| Formula | Space group | Case | Theory | Remark | Cell volume per atom [Å^3/atom] | measured |
|---|---|---|---|---|---|---|
| InGa$_7$PAs$_7$ | Cm | - | r²SCAN | - | 23.1 | - |
| Fe-Pd compound FePd | Pm$\bar{3}$m | - | MEAM (force field) | not the ground state | 13.1 | - |
| tantalum oxide Ta$_2$O$_5$ | Pmmn | +1% isotropic strain within the (100) plane | GGA-PBEsol | - | 14.0 | unstrained Ta2O5 (Pmmm): volume 12.73 Å³/atom (diffraction) |
| Ti$_2$Si$_2$MoC$_5$ | R3m | - | GGA-PBE | - | 12.0 | - |
| Ti-W-Al compound Ti$_2$WAl$_9$ | P4/mmm | under uniaxial strain of -2.4% in the [001] direction | EAM (force field) | - | 16.8 | - |
| rubidium zinc chromium fluoride RbZnCrF$_6$ | Imma | - | PBE+U | - | 16.0 | - |
| LaTaSe4 | Cmc21 | at 1.5 GPa | GGA-PBE | - | 25.8 | - |
| cubic perovskite PbSnO$_3$ | - | at a pressure of 8 GPa | PET-OMat-S (machine-learned potential) | - | 13.4 | PbSnO3 (Fd-3m) at ambient pressure: volume 15.39 Å³/atom (diffraction) |
| HfZrS3Se | P3m1 | - | PBE+D3(BJ) | - | 22.3 | - |
| zinc-blende GaN | F$\bar{4}$3m | - | GGA-PBEsol | - | 11.4 | GaN (P63mc): volume 11.52 Å³/atom (diffraction) |
| Si$_2$GeSn | P3m1 | - | PET-MAD-S 1.6 (machine-learned potential) | - | 24.3 | - |
| AlB$_3$Sb$_4$ | P$\bar{4}$3m | - | TPSS | - | 21.1 | - |
| Pt-Cd-Pb compound PtCdPb | F$\bar{4}$3m | - | RPBE | - | 25.3 | - |
| CdHgTe2 | P3m1 | - | r²SCAN | - | 35.5 | - |
| tetragonal PbSnF$_4$ | - | - | rev-vdW-DF2 | - | 16.2 | - |
| tungsten sulfide WS$_2$ | P6$_3$/mmc | -1% isotropic strain within the (0001) plane | PET-OMat-S+D3(BJ) (machine-learned potential) | - | 17.4 | unstrained WS2 (P63/mmc): volume 17.68 Å³/atom (diffraction) |
| indium sulfide In$_2$S$_3$ | Cc | - | PBE+D3(BJ) | - | 25.2 | In2S3 (R-3c): volume 21.83 Å³/atom (diffraction) |
| Ti$_3$HfCN$_3$ | Amm2 | +1.5% isotropic strain within the (100) plane | GFN1-xTB (tight binding) | - | 9.9 | - |
| Mg-La compound Mg$_2$La | Cmcm | - | GGA-PBE | - | 28.4 | Mg2La (Fd-3m): volume 28.49 Å³/atom (295 K, diffraction) |
| PbBrI | F$\bar{4}$3m | at a pressure of 4 GPa | GGA-PBEsol | - | 32.5 | - |
| ScVAs2 | R-3m | -0.8% biaxial strain in the (0001) plane | GGA-PBEsol | - | 17.6 | - |
| Ge$_2$Ti$_2$Te$_5$ | P$\bar{3}$m1 | - | rev-vdW-DF2 | - | 25.9 | - |
| potassium sodium iron fluoride KNaFeF$_4$ | I4mm | under uniaxial strain of +1% in the [001] direction | SevenNet-l3i5+D3(BJ) (machine-learned potential) | - | 15.3 | - |
| orthorhombic GeS | Pnma | +2% biaxial strain in the (100) plane | rev-vdW-DF2 | - | 21.6 | unstrained GeS (Pnma): volume 20.48 Å³/atom (diffraction) |